Computed values

crystal	symmetry	case	observed	functional	calculated band gap [eV]
CdBe₄S₂Se₃	Imm2	under uniaxial strain of +3% in the [010] direction	-	r2SCAN+D4	2.59
InGa₃Sb₂As₂	Amm2	-	-	HISS	0.56
SnBr₂I₂	C2/c	at 3 gigapascals	-	GLLB-SC	2.87
Ti4Ni4In2BiSb	I-4	-	-	HSEsol	0.58
TiVS₄	P2/m	-	-	r2SCAN+D3(BJ)	0.00
B₂AsSb	R3m	(0001)-plane biaxial strain: +0.8%	-	TM	0.61
In₂Ga₂S₃Te	Cm	-	-	rVV10	0.39
vanadium diantimonide	I4/mcm	(110)-plane biaxial strain: -3%	-	r2SCAN	0.00
MgHg₃STe₃	Amm2	-	-	optPBE-vdW	0.00
Sc₂GaN₃	I4/mmm	(001)-plane biaxial strain: +2%	-	PBEsol	0.37
FeSi-type RuSi	P213	+0.75% biaxial strain in the (001) plane	unstrained RuSi (P213): band gap 0.31 eV (activated resistivity)	HSE06	0.70
Sc3Ru2Ga	P4/mmm	-	-	HSE06	0.00